Simulation summary

- CsLi4F5 in F-43m: hybrid DFT (HSE06) calculated min. direct gap 8.02 eV, crystallographic density Dx 3.10 g/cc, decomposition energy ΔEd (compound minus competing phases) 175 meV/atom
- ordered Zr0.75Ti0.25O2 in I-42m: DFT (r2SCAN) cell volume per atom 11.1 Å3/atom
- KCoS2 in I-4m2: r2SCAN+rVV10 cell volume per atom 21.2 Å3/atom
- LaNi2Pt3 in P6/mmm: DFT-PBE crystallographic density Dx 13.56 g/cc, decomposition energy ΔEd (compound minus competing phases) -43 meV/atom, cohesive energy per atom 5.73 eV per atom, Fermi-level density of states 0.88 per eV per atom
- Li2FeInO4 in I-4m2: r2SCAN with spin-orbit coupling in second variation orbital moment mL of the most magnetic atom calculated with r²SCAN 0.017 Bohr magnetons
- RbHgInF6 in Pmmm: r2SCAN+rVV10 crystallographic density Dx 4.88 g/cc, decomposition energy ΔEd (compound minus competing phases) 88 meV/atom, cohesive energy per atom 3.51 eV per atom
- NaLi2Sb in Fm-3m: DFT (r2SCAN) electronic part of the relative permittivity at the r²SCAN level 7.76
- TiOsZnSn in F-43m: DFT (r2SCAN) ΔEf -0.12 eV per atom
- Mg2SnF6 in P-31m: DFT (r2SCAN) crystallographic density Dx 3.83 g/cc, decomposition energy ΔEd (compound minus competing phases) 64 meV/atom, cohesive energy per atom 4.62 eV per atom
- Sr4Fe3ZrO12 in R-3: r2SCAN+U maximum on-site magnetic moment 3.62 Bohr magnetons, magnetization 0.58 T, absolute value of the spin polarization at EF 100 %, energy by which FM order is favored over the best competing order 25 meV per magnetic atom
- Li2MoO4 in C2/c: DFT (r2SCAN) bulk modulus K 18 GPa
- HfTaCo2 in Fm-3m: DFT (r2SCAN) ΔEf -0.27 eV per atom
- UHfTc2 in Fm-3m: DFT-PBE ΔEf -0.18 eV per atom
- Y3Pt4Al4 in Immm: DFT-PBE ΔEf -1.13 eV per atom
- AgY2MnO6 in P21/c: DFT-PBE calculated band gap 0.13 eV
- SrSiB2O6 in Ama2: DFT-PBE ΔEf -2.65 eV per atom
- KMn2PTe in I4mm: r2SCAN+rVV10 maximum on-site magnetic moment 3.89 Bohr magnetons, magnetization 0.00 T, energy by which FM order is favored over the best competing order -437 meV per magnetic atom
- Pb4GeTe5 in R-3m: r2SCAN+rVV10 cell volume per atom 32.5 Å3/atom
- HfMo2O8 in P-3m1: r2SCAN+rVV10 cell volume per atom 15.3 Å3/atom
- Rb2CuMnCl6 in P42/mnm: DFT-PBE maximum on-site magnetic moment 3.69 Bohr magnetons, magnetization 0.18 T, energy by which FM order is favored over the best competing order 5.9 meV per magnetic atom
- HfMnRh2 in P4/mmm: DFT (r2SCAN) crystallographic density Dx 11.57 g/cc, decomposition energy ΔEd (compound minus competing phases) 33 meV/atom, cohesive energy per atom 5.91 eV per atom, Fermi-level density of states 0.20 per eV per atom
- KHg4As3 in R-3m: DFT (r2SCAN) magnetic moment per atom 0.00 Bohr magnetons per atom
- LaPt3S4 in Pm-3n: DFT (r2SCAN) calculated band gap 0.00 eV
- SmMgZn2 in Fm-3m: the free ion's multiplets effective magnetic moment of the free f ion at 300 K 1.6 Bohr magnetons
- B2 TiRh in Pm-3m: DFT-PBE cell volume per atom 15.0 Å3/atom; vs experiment: TiRh (P4/mmm): volume = 14.60 Å³/atom (diffraction)
- ordered Ba0.25Ca0.75Se in P-3m1: DFT-PBE cell volume per atom 28.7 Å3/atom
- Li4ScMgBi3 in R3m: hybrid DFT (HSE06) calculated band gap 0.42 eV
- PbBiO2I in Cmcm: r2SCAN+rVV10 ΔEf -1.27 eV per atom
- NaCuNiF6 in P42/m: r2SCAN+U maximum on-site magnetic moment 1.62 Bohr magnetons, magnetization 0.00 T, energy by which FM order is favored over the best competing order -152.7 meV per magnetic atom
- MoNTe in P4/nmm: r2SCAN+rVV10 crystallographic density Dx 7.37 g/cc, decomposition energy ΔEd (compound minus competing phases) 264 meV/atom, cohesive energy per atom 4.63 eV per atom, Fermi-level density of states 0.40 per eV per atom
- Ni2PtH5 in I-4m2: DFT (r2SCAN) crystallographic density Dx 9.88 g/cc, cohesive energy per atom 3.19 eV per atom, Fermi-level density of states 0.191 per eV per atom
- RaMn3O6 in Cmcm: DFT (r2SCAN) maximum on-site magnetic moment 3.18 Bohr magnetons, magnetization 0.00 T, energy by which FM order is favored over the best competing order -64 meV per magnetic atom